DFT results

AlAsO4 in F-43m by PBEsol+U → average volume per atom 20.1 Å³ per atom [lab value: AlAsO4 (P3121): volume 13.66 Å³/atom (diffraction)]
Rb2ZnSiTe4 in I-42m by PBE0 → average volume per atom 34.6 Å³ per atom
AlNi in Cmmm by r²SCAN → average volume per atom 13.7 Å³ per atom [lab value: AlNi (Pm-3m): volume 11.96 Å³/atom (diffraction)]
Cd3ZnTe4 (cadmium zinc telluride) in Amm2, +1.5% uniaxial strain along [100] by r2SCAN+rVV10+SOC → average volume per atom 33.1 Å³ per atom
Sc2SnO5 in Cmc21 by r²SCAN → average volume per atom 11.8 Å³ per atom
SeO3 in R-3c by r²SCAN → average volume per atom 9.5 Å³ per atom [lab value: SeO3 (P-421c): volume 15.32 Å³/atom (diffraction)]
AlBP2 in R3m, at 6 GPa by r2SCAN-L → average volume per atom 15.2 Å³ per atom
rock-salt TiN in Fm-3m, -2% biaxial strain in the (111) plane by MEAM (force field) → average volume per atom 9.3 Å³ per atom [lab value: unstrained TiN (Fm-3m): volume 9.51 Å³/atom (diffraction)]